Q: What does PET-MAD-S 1.6 (machine-learned potential) give for InTlSb4 (space group P6/mmm) (superlattice period 1 + 1)?
A: The volume is 29.3 Å³ per atom.

Task: estimate the DFT-PBEsol result for PtTi3 (space group Pm-3m).
Answer: density of states within about 0.4 eV of the Fermi level 1.504 states/eV per atom

Task: estimate the DFT-PBEsol result for Nb3Sb (space group Pm-3n).
Answer: energy of formation -0.34 eV per atom

Q: What does HLE16 give for Cd3Mg3S2Te4 (space group Cm)?
A: The hole mass (harmonic mean over directions) is 0.554 m_e.

Task: estimate the DFT (r2SCAN) result for Ga2S2Te (space group I41md).
Answer: volume 26.0 Å³ per atom

Task: estimate the hybrid DFT (HSE06) result for SnZnAsP (space group P-4) (superlattice period 2 + 2).
Answer: calculated band gap 1.17 eV

Task: estimate the DFT (LDA) result for Ti2Nb2C3 (space group C2/m).
Answer: density of states within about 0.4 eV of the Fermi level 0.404 states/eV per atom

Task: estimate the hybrid DFT (HSE06) result for AgRuMg2 (space group P4/mmm).
Answer: energy of formation -0.08 eV per atom

Task: estimate the DFT (r2SCAN) result for V5Ta (space group P-3m1).
Answer: energy of formation 0.04 eV per atom

Task: estimate the DFT (r2SCAN) result for Ge2HfZrO6 (space group Pm) (superlattice period 1 + 1) (remark: doubtful).
Answer: mean electron mass 0.86 electron masses

Task: estimate the hybrid DFT (HSE06) result for PbZrBa2O6 (space group C2/m).
Answer: mean distance from Ba to its 12 nearest neighbours 2.989 Å

Q: What does hybrid DFT (HSE06) give for CdCoLa2Mg (space group P4/mmm)?
A: The calculated band gap is 0.00 eV.

Task: estimate the MACE-MPA-0 (machine-learned potential) result for Ni2SrBaS6 (space group P-3m1) (superlattice period 2 + 2).
Answer: energy of formation -0.89 eV per atom

Task: estimate the hybrid DFT (HSE06) result for SrMgNi2Si2 (space group P-3m1) (remark: doubtful: it includes the strain energy of another functional's geometry).
Answer: energy of formation -0.49 eV per atom

Task: estimate the DFT-PBEsol result for BaPb2 (space group P-3m1).
Answer: volume 36.5 Å³ per atom

Task: estimate the DFT-PBEsol result for TaNi2Pd (space group Pmmn).
Answer: volume 13.0 Å³ per atom

Task: estimate the DFT-PBEsol result for delta-SnAu (space group P63/mmc).
Answer: elastic constant C33 165.2 GPa, elastic constant C44 27.98 GPa, Poisson's ratio (Hill average) 0.381, longitudinal speed of sound in a polycrystal 3.230 km/s, transverse speed of sound in a polycrystal 1.416 km/s and elastic Debye temperature 168.4 K
In the lab, SnAu (P63/mmc) shows a Poisson's ratio of 0.3 (hexagonal, resonance).

Task: estimate the optPBE-vdW result for Mg4Co2Zn3Cd3 (space group R-3m) (1 + 1 superlattice).
Answer: net moment 0.08 μB per atom

Q: What does PET-OMAD-S (machine-learned potential) give for Mo2SiP (space group P21/c) (superlattice period 2 + 2)?
A: The bulk modulus is 202 GPa.

Q: What does TASK give for GaInFe4 (space group P-3m1) (superlattice period 2 + 2)?
A: The net moment is 1.72 μB per atom.

Q: What does EAM (force field) give for MoCoTa (space group P-4m2) (superlattice period 2 + 2)?
A: The volume is 15.4 Å³ per atom.

Q: What does GLLB-SC give for Ga4TeSeS2 (space group P3m1) (superlattice period 1 + 1)?
A: The mean electron mass is 0.19 electron masses.

Q: What does DFT-PBEsol give for FeMn3Nb2Ta2 (space group Pmm2) (superlattice period 2 + 2)?
A: The density is 11.52 g/cm³, the mean distance to the nearest neighbour is 2.612 Å, the lattice constant a is 3.029 Å, the lattice constant b is 4.283 Å, the lattice constant c is 8.533 Å and the mean distance from Nb to its 8 nearest neighbours is 2.620 Å.

Task: estimate the DFT (r2SCAN) result for Al2CrMnV4 (space group Pmmm) (superlattice period 2 + 2).
Answer: mean distance from Cr to its 14 nearest neighbours 2.715 Å

Task: estimate the SCAN result for ZnHg3S2Te2 (space group P3m1).
Answer: reflectance at 589 nm 30.12 %, refractive index at 589 nm 3.305, extinction coefficient at 589 nm 0.621, refractive index at 193 nm 1.865 and extinction coefficient at 193 nm 1.951

Q: What does PET-OMat-S (machine-learned potential) give for Cu3Pd4Mn (space group P4/mmm)?
A: The bulk modulus is 143 GPa.

Q: What does hybrid DFT (HSE06) give for InAlGa2PAs3 (space group Pm) (superlattice period 3 + 3)?
A: The hole mass (harmonic mean over directions) is 0.213 m_e.

Q: What does DFT-PBEsol give for TiZrMg2O6 (space group R3) (superlattice period 1 + 1) (remark: doubtful)?
A: The hole mass (harmonic mean over directions) is 2.836 m_e.

Task: estimate the DD-r²SCANH result for Sr2MgZnP2F2 (space group P-4m2) (1 + 1 superlattice).
Answer: onset of strong absorption (10 per μm) 4.071 eV, reflectance at 589 nm 18.62 %, refractive index at 589 nm 2.518, extinction coefficient at 589 nm 0.000, refractive index at 193 nm 1.802 and extinction coefficient at 193 nm 2.553

Task: estimate the DFT (r2SCAN) result for Ni3PtMn2 (space group P4/mmm).
Answer: density of states within about 0.4 eV of the Fermi level 0.805 states/eV per atom, spin polarisation near the Fermi level -46.22 % and largest spin moment on one atom 3.642 μB

Q: What does MS2 give for rock-salt HgTe (space group Fm-3m)?
A: The density of states within about 0.4 eV of the Fermi level is 0.534 states/eV per atom.

Q: What does PET-OMat-S (machine-learned potential) give for SnCoMnZr (space group F-43m)?
A: The energy of formation is -0.22 eV per atom.